Simulation summary

Experiment gives InSb (F-43m) a bulk modulus of 47 GPa (zincblende). We ran AFQMC, under hydrostatic pressure on indium antimonide-I (r2SCAN+rVV10 optimized structure) (remark: in a supercell of 8 atoms, carried to the infinite crystal by the RPA) and found that its bulk modulus K is 55 GPa. When CuBr (F-43m) is measured, the highest zone-centre phonon is 138 cm⁻¹ (single crystal, 80 K, Raman). We ran r2SCAN-L on zinc-blende copper(I) bromide (remark: without LO-TO splitting) and found that its top zone-centre optical mode is 126 cm⁻¹. We ran revPBE on orthorhombic Cs$_2$HgSe$_2$ (Pbam) and found that its ΔH$_f$ is -0.85 eV per atom. In experiments on Mn3Si (Fm-3m), the formation enthalpy is -0.295 eV/atom (298 K). When cubic trimanganese silicide (Fm$\bar{3}$m) is calculated with optB86b-vdW, the ΔH$_f$ is -0.34 eV per atom. When seligmannite (PbCuAsS$_3$) is calculated with GGA-PBE, the ΔH$_f$ is -0.32 eV per atom. We ran revPBE+D3 on xenotime yttrium phosphate and found that its ΔH$_f$ is -3.00 eV per atom. When tetragonal Heusler Rh$_2$FeSn is calculated with BLYP, the ΔH$_f$ is -0.17 eV per atom. When L12 Fe3Pt (Pm-3m) is calculated with DFT-LDA, the ΔH$_f$ is 0.06 eV per atom. We ran G0W0@HSE06 on orthorhombic BaLa$_2$In$_2$S$_7$ (Pbam) (geometry: r2SCAN) and found that its calculated smallest valence-to-conduction band separation at the same k-point is 2.61 eV. Measurements on CuSO4·5H2O (P-1) find a = 5.968, b = 6.096, c = 10.637 Å (single crystal, 100 K, single-crystal X-ray diffraction, on the paper's own axes). We ran AM05 on CuSO4·5H2O (P-1) and found that its lattice constant a is 5.913 Å, its lattice parameter b is 5.991 Å, its lattice parameter c is 11.356 Å, its unit-cell parameter α is 79.03 deg, its lattice parameter β is 81.80 deg and its γ is 74.83 deg. In experiments on CaMgSi2O6 (C2/c), a = 9.752, b = 8.926, c = 5.248 Å (powder XRD, on the paper's own axes). We ran revTPSS on diopside (CaMgSi2O6) (C2/c) and found that its lattice constant a is 9.798 Å, its lattice parameter b is 8.931 Å, its lattice parameter c is 5.273 Å and its lattice parameter β is 105.90 deg. When NaBa2Cu3S5 (C2/m) is calculated with r²SCAN, the atomization energy per atom is 4.06 eV per atom. Measurements on NdPO4 (P21/c) find a volume of 12.14 Å³/atom (diffraction). We ran r2SCAN0 on monazite-(Nd) (neodymium phosphate) and found that its atomic volume is 12.1 A^3/atom. Measurements on Re2O7 (P212121) find a formation enthalpy of -1240.1 kJ/mol (298 K). When orthorhombic rhenium(VII) oxide (P2$_1$2$_1$2$_1$) is calculated with HSE (remark: it relaxed far from the starting structure), the ΔH$_f$ is -1.45 eV per atom. As measured, FeS2 (Pa-3) has a Debye temperature of 645 K (pyrite, calorimetric). When pyrite iron disulfide (Pa$\bar{3}$) is calculated with PBE0, the characteristic Debye temperature Θ is 727 K. We ran PBE0 on chalcopyrite AgGaS2 (I-42d) (remark: the highest polar mode's) and found that its ω$_{TO}$(Γ) is 363 cm⁻¹. Experiment gives LiCuVO4 (Imma) a static permittivity of 7.4 (single crystal, along a, 2 K, linear background of quasi-static polarisation loops). When orthorhombic lithium copper vanadate is calculated with revPBE+D3, the total (electronic + ionic) dielectric constant is 14.1. Measurements on SbSI (Pnma) find a = 8.49, b = 4.16, c = 10.1 Å (diffraction, on the paper's own axes). When paraelectric SbSI (Pnma) is calculated with r2SCAN-L, the lattice constant a is 8.829 Å, the lattice parameter b is 4.110 Å and the lattice parameter c is 10.540 Å. As measured, Tl2Te3 (Cc) has a volume of 32.91 Å³/atom (diffraction). We ran rev-vdW-DF2 on Tl2Te3 (Cc) and found that its atomic volume is 35.0 A^3/atom. When LaBr3 (P63/m) is measured, a = 7.971, c = 4.522 Å. We ran r²SCAN on hexagonal lanthanum bromide (P6$_3$/m) and found that its lattice constant a is 8.072 Å and its lattice parameter c is 4.508 Å. When La3Te4 (I-43d) is calculated with revTPSS, the ΔH$_f$ is -1.71 eV per atom. Measurements on PbTe (Fm-3m) find a zone-centre LO phonon of 114 cm⁻¹ (NaCl type, 300 K). We ran revPBE+D3 on rock-salt lead telluride (Fm$\bar{3}$m) and found that its maximum Gamma-point phonon wavenumber with the LO-TO correction is 118 cm⁻¹ and its longitudinal optical phonon frequency at the Γ point is 118 cm⁻¹. As measured, VSe2 (P-3m1) has a = 3.36, c = 6.09 Å (1T). When 1T-vanadium diselenide is calculated with rev-vdW-DF2, the lattice constant a is 3.335 Å and the lattice parameter c is 6.147 Å. When monoclinic lithium zirconate (C2/c) is calculated with GGA-PBEsol, the atomic volume is 10.0 A^3/atom.